At the DFT-HSE06 level, Sc₂GeO₅(110) surface (C2/c) (terminated by O over 2 O, from the bulk band edges) shows an ionization potential of 8.1 eV.
According to DFT-r2SCAN, CoGa₂S₄(001) surface (I4̄) (terminated by a half layer of Ga over 2 S, from the bulk band edges) has an ionization potential of 6.2 eV.
At the DFT-HSE06 level, KNH₂SO₃(010) surface (Pbcm) (terminated by 2 O over 2 H, from the bulk band edges) shows an ionization potential of 8.3 eV.
At the DFT-HSE06 level, chalcopyrite-type BeSiP₂(101) surface (terminated by a half layer of P over Be, from the bulk band edges) shows an ionization potential of 5.5 eV.
At the r2SCAN+U level, Zn₂Ni₃O₈(100) surface (C2/m) (terminated by Zn over 4 O, from the bulk band edges) shows an ionization potential of 6.9 eV.
According to DFT-HSE06, the (100) surface of Cd3SiO5 (P4/nmm) (ending in half a plane of Cd over O, from the bulk band edges) has an ionization potential of 6.5 eV.
At the DFT-r2SCAN level, the (001) surface of beta-Ca2SiO4 (P21/c) (ending in CaO over O, from the bulk band edges) shows an ionization potential of 5.0 eV.
According to DFT-HSE06, Hf₂ON₂(112) surface (I4/mmm) (terminated by Hf over ON₂, from the bulk band edges) has an ionization potential of 3.2 eV.
According to DFT-HSE06, Fe₂GeO₅(001) surface (P1̄) (terminated by 2 O over Fe and O, from the bulk band edges) has an ionization potential of 7.9 eV.
In experiments on SiO2 (amorphous), the ionisation energy is 9.4 eV. At the DFT-r2SCAN level, SiO₂(111) surface (I4̄3m) (terminated by a half layer of O over O, from the bulk band edges) shows an ionization potential of 9.4 eV.
According to DFT-r2SCAN, the (001) surface of alpha-TeO2 (P41212) (ending in O over Te, from the bulk band edges) has an ionization potential of 6.2 eV.
According to DFT-r2SCAN, La₂Zn₂O₅(010) surface (Pnma) (terminated by a half layer of O over Zn, from the bulk band edges) has an ionization potential of 4.5 eV.
At the r2SCAN+U+rVV10 level, the (0001) surface of molysite (FeCl₃) (terminated by 3 Cl over 2 Fe, from the bulk band edges) shows an ionization potential of 8.0 eV.
In experiments on CsPbBr3 (Pnma), the ionisation energy is 5.8 eV (film). At the DFT-HSE06 level, the (010) surface of orthorhombic CsPbBr3 (Pnma) (ending in half a plane of Pb over Br, from the bulk band edges) shows an ionization potential of 5.2 eV.
According to DFT-HSE06, the (100) surface of Zn2SeS (P-4m2) (ending in ZnSe over ZnS, from the bulk band edges) has an ionization potential of 6.5 eV.
At the DFT-HSE06 level, SnS₂O₆F₂(001) surface (P2₁/c) (terminated by O over F, from the bulk band edges) shows an ionization potential of 8.6 eV.
According to DFT-r2SCAN, the (001) surface of SrSnSiS4 (P21/m) (ending in Sn over S, from the bulk band edges) has an ionization potential of 5.3 eV.
At the DFT-r2SCAN level, the (100) surface of SrCuO2(O2) (P-1) (ending in O over O, O and Sr, from the bulk band edges) shows an ionization potential of 5.5 eV.
At the DFT-HSE06 level, the (001) surface of Bi3AsTe3 (P21/m) (ending in BiAsTe over Bi, from the bulk band edges) shows an ionization potential of 4.9 eV.
At the DFT-r2SCAN level, Cu₅Sc₅O₁₃(211) surface (P1) (terminated by O over 2 O, from the bulk band edges) shows an ionization potential of 5.2 eV.
At the DFT-HSE06 level, the (121) surface of Sr3CaGe2 (Ibam) (ending in Sr over Sr and SrCa, from the bulk band edges) shows an ionization potential of 2.5 eV.
At the DFT-HSE06 level, the (111) surface of Cr4GeS8 (F-43m) (ending in Cr over 4 S, from the bulk band edges) shows an ionization potential of 5.1 eV.
At the DFT-HSE06 level, AgTiF₆(001) surface (P1̄) (terminated by a half layer of Ag over 2 F, from the bulk band edges) shows an ionization potential of 10.7 eV.
At the DFT-r2SCAN level, the (10-14) surface of AgSn2(PO4)3 (R-3c) (ending in O over O and Sn, from the bulk band edges) shows an ionization potential of 7.4 eV.